Simulation summary

mBJ gives Al2BPAs2 [P3m1] (at 9 GPa) a calculated minimum direct energy gap of 1.157 eV.
DFT-r2SCAN predicts that orthorhombic HfZn2O4 [Cmmm] has a ⟨ε_∞⟩ of 4.205 and a n_avg (long-wavelength limit, mean over directions) of 2.051.
rev-vdW-DF2 predicts that Ru (ruthenium) has a D(E) averaged from about 0.2 eV below to about 0.2 eV above E_F of 0.818 states/eV per atom and an avg. Fermi velocity v_F of 6.453 10⁵ m/s.
rev-vdW-DF2 predicts that trigonal SrH2CdO2Cl2 [P3m1] has a calculated minimum direct energy gap of 3.191 eV.
DFT-HSE06 gives rhombohedral NbSc2NaO6 [R3] a hole eff. mass (directional harmonic avg.) of 2.308 m0, a G_VRH of 66.98 GPa, a VRH-averaged elastic modulus E of 172.8 GPa, a stiffness matrix element C11 of 257.6 GPa, a stiffness matrix element C12 of 120.4 GPa and a stiffness matrix element C13 of 69.68 GPa.
HISS gives double perovskite NbLa2LiO6 a calculated minimum direct energy gap of 5.926 eV.
DFT-PBEsol gives monoclinic SnGeSe4 [C2] a frequency of the highest optical mode at Γ in the computed cell of 290.0 1/cm and an energy relative to the composition-weighted average of GeSe2 and SnSe2 in their I-42d forms of -2.025 meV/atom.
DFT-PBEsol gives tetragonal Au3CuAg4As4 [I-42m] a lowest ω_opt(Γ) (< 0 if imaginary) of 18.04 1/cm.
MACE-MPA-0 (machine-learned potential) gives Pd2Si [P-62m] a mean atomic volume of 14.5 Å^3/atom. When Pd2Si (P-62m) is measured, the volume is 13.94 Å³/atom (diffraction).
DFT-PBEsol predicts that tetragonal GaAgY2 [P4/mmm] has a D(E) averaged from about 0.2 eV below to about 0.2 eV above E_F of 0.689 states/eV per atom, an avg. Fermi velocity v_F of 3.562 10⁵ m/s, a G_VRH of 33.95 GPa, a VRH-averaged elastic modulus E of 88.23 GPa, a stiffness matrix element C11 of 103.0 GPa and a stiffness matrix element C12 of 51.51 GPa.
DFT-r2SCAN gives Pd3In [Pm-3m] (+2% uniaxial strain along [001]) a lowest ω_opt(Γ) (< 0 if imaginary) of 113.4 1/cm.
rev-vdW-DF2 predicts that triclinic AgSrIBr5 [P1] has a D(E) averaged from about 0.4 eV below to about 0.4 eV above E_F of 0.320 states/eV per atom.
DFT-r2SCAN predicts that trigonal MoRbSeO6 [P312] (+2% uniaxial strain along [11-20]) has a mean atomic volume of 15.9 Å^3/atom.
SG4 gives KNaGe2H6 [Pm] a calculated bandgap of 2.13 eV.
DFT-HSE06 gives orthorhombic Al4YAg [Immm] (remark: doubtful: it includes the strain energy of another functional's geometry) a formation energy of -0.22 eV atom⁻¹.
DFT-PBEsol predicts that monoclinic La3K3S3Te2Se [Cm] has a v_L (polycrystal) of 3.771 km/s, a shear sound speed (polycrystalline) of 2.163 km/s and a θ_D from the mean sound velocity of 226.1 K.
MACE-MPA-0 (machine-learned potential) gives tetragonal CuNiHf [I4mm] a lowest ω_opt(Γ) (< 0 if imaginary) of 149.1 1/cm.
DFT-PBEsol predicts that NbWAu8 [Cmmm] (remark: without LO-TO splitting) has a highest Γ-point phonon frequency of 213 1/cm.
DFT-r2SCAN gives KNa3Te2 [P-4m2] a formation energy of -1.12 eV atom⁻¹.
MGGAC gives FeB-type titanium monosilicide [Pnma] (+1.12% shear strain between [100] and [010]) a D(E) averaged from about 0.2 eV below to about 0.2 eV above E_F of 0.261 states/eV per atom.
AFQMC predicts that NaLiBe2As2 [P-3m1] has an atomisation energy per atom of 3.152 eV atom⁻¹.
DFT-HSE06 predicts that cristobalite-type aluminum phosphate [I-4] (remark: doubtful: two programs disagree under PBEsol) has a nearest-neighbor distance averaged over all atoms of 1.555 Å.
mBEEF predicts that cubic AgPtTi6 [Pm-3] (remark: doubtful: the average over energy may be far from the value at the Fermi level itself, and can even change the other way) has a D(E) averaged from about 0.2 eV below to about 0.2 eV above E_F of 1.096 states/eV per atom.
DFT-PBEsol predicts that MgAl5 [P-6m2] has a mean atomic volume of 17.2 Å^3/atom.